First-principles data

[LDA] NpSi2 (C2/c): net spin moment = 0.00 Bohr magnetons per atom
[r²SCAN] CoFe2Si (Fm-3m, no. 225): net spin moment = 1.64 Bohr magnetons per atom [lab value: saturation moment per atom 1.3 μB (polycrystal, 1.8 K, SQUID saturation magnetization)]
[vdW-DF2] Rh2CoBi (I4/mmm): net spin moment = 0.50 Bohr magnetons per atom
[LDA] TiWMoCo (Imm2), +1% uniaxial strain along [010]: net spin moment = 0.09 Bohr magnetons per atom
[PBE+U] Y2NiO4 (Cmce, no. 64): net spin moment = 0.00 Bohr magnetons per atom
[PBEsol+U] TbPtC2 (Amm2): net spin moment = 1.54 Bohr magnetons per atom
[LAK] Ce2AsCl2I (P4mm, no. 99), uniaxially strained by +3% along [001], zero transverse strain: net spin moment = 0.33 Bohr magnetons per atom
[HSE] NbCo2 (P63/mmc): net spin moment = 1.40 Bohr magnetons per atom
[GGA-PBEsol] MnNi10 (C2/m, no. 12), uniaxial [010] strain of +1.2%: net spin moment = 0.83 Bohr magnetons per atom
[r²SCAN] Ba2MnTaO6 (Fm-3m, no. 225): net spin moment = 0.40 Bohr magnetons per atom
[r²SCAN] CoN2 (P21/c, no. 14), at the lattice parameters of IrN2: net spin moment = 0.35 Bohr magnetons per atom
[PBEsol+SOC] UPd2Ga2 (I4/mmm, no. 139): net spin moment = 0.00 Bohr magnetons per atom